Calculated properties

## ordered Hf$_{0.5}$Ti$_{0.5}$SiO$_{4}$ in Immm, neutral silicon-on-titanium antisite, periodic cell with 48 atoms
MGGAC results
calculated maximum bandgap in the neighbourhood of the Fermi energy: 2.155 eV
calculated E$_{gap}$ (HOMO-LUMO): 2.155 eV

## ordered Ge$_{0.25}$Si$_{0.75}$ in Pmm2, neutral silicon vacancy (next to 2 Ge and 2 Si), periodic cell with 32 atoms
HSE06 results
remark: doubtful: the moment doesn't fit the electron count, so bands are partly filled on this k-mesh
calculated maximum bandgap in the neighbourhood of the Fermi energy: 0.292 eV
calculated E$_{gap}$ (HOMO-LUMO): 0.000 eV
total spin magnetic moment of the cell: 0.999 μB
highest spin moment of any atom: 0.198 μB

## calcium tin oxide (Ca$_{6}$SnO$_{8}$) in Fm$\bar{3}$m, phosphorus atom occupying an oxygen lattice site (6-fold site), 1 out of 16
sX-LDA results
calculated maximum bandgap in the neighbourhood of the Fermi energy: 1.921 eV
calculated E$_{gap}$ (HOMO-LUMO): 0.000 eV
total spin magnetic moment of the cell: 1 μB
highest spin moment of any atom: 0.402 μB

## cadmium zinc telluride (CdZn$_{5}$Te$_{6}$) in R3, neutral tellurium vacancy (site 1 of 4), periodic cell with 24 atoms
DD-PBE0 results
calculated maximum bandgap in the neighbourhood of the Fermi energy: 2.018 eV
calculated E$_{gap}$ (HOMO-LUMO): 2.018 eV

## Al6NAsSb4 in C2, Te substituting for Sb (site 1 of 4), 12.5% Te
rMGGAC results
calculated maximum bandgap in the neighbourhood of the Fermi energy: 0.480 eV
calculated E$_{gap}$ (HOMO-LUMO): 0.000 eV

## silver indium telluride (AgInTe$_{2}$) in I$\bar{4}$2d, gold atom occupying a silver lattice site, 1 out of 8
sX-LDA results
calculated maximum bandgap in the neighbourhood of the Fermi energy: 0.631 eV
calculated E$_{gap}$ (HOMO-LUMO): 0.631 eV
experimental value: undoped AgInTe2 (I-42d): band gap = 1.0 eV (bulk)

## corundum-type indium oxide, lithium atom occupying an indium lattice site, 25% Li-doped
HISS results
calculated maximum bandgap in the neighbourhood of the Fermi energy: 2.071 eV
calculated E$_{gap}$ (HOMO-LUMO): 1.576 eV
total spin magnetic moment of the cell: 2 μB
highest spin moment of any atom: 0.659 μB
experimental value: undoped In2O3 (rhombohedral (corundum-type), from the matched diffraction card and hexagonal indexing, R-3c): optical gap = 3.08 eV (powder, UV-visible absorption)

## B2 potassium fluoride, chlorine atom occupying a fluorine lattice site, 1 out of 16
GW (G0W0@HSE06) results
calculated maximum bandgap in the neighbourhood of the Fermi energy: 10.23 eV
calculated E$_{gap}$ (HOMO-LUMO): 10.23 eV
experimental value: undoped KF (Fm-3m): band gap = 10.8 eV

## potassium sodium lanthanum chloride (KNa$_{2}$LaCl$_{6}$) in R3, lithium atom occupying a sodium lattice site (site 1 of 2), 1 out of 6
HSE06 results
calculated maximum bandgap in the neighbourhood of the Fermi energy: 6.753 eV
calculated E$_{gap}$ (HOMO-LUMO): 6.753 eV

## AlB$_{5}$P$_{5}$As in Pm, neutral phosphorus vacancy (site 3 of 5), periodic cell with 24 atoms
HSE06 results
remark: doubtful: the cell, or its vacuum, may be too small for this result
calculated maximum bandgap in the neighbourhood of the Fermi energy: 0.635 eV

## ordered MoS$_{0.75}$Se$_{0.5}$Te$_{0.75}$ in Pm, neutral molybdenum vacancy (next to 4 S and 2 Te), periodic cell with 24 atoms
ωB97X results
calculated maximum bandgap in the neighbourhood of the Fermi energy: 4.811 eV
calculated E$_{gap}$ (HOMO-LUMO): 4.811 eV

## Zn4SSe3 in Amm2, Te substituting for S, 16.7% Te
r2SCAN results
calculated maximum bandgap in the neighbourhood of the Fermi energy: 1.953 eV
calculated E$_{gap}$ (HOMO-LUMO): 1.953 eV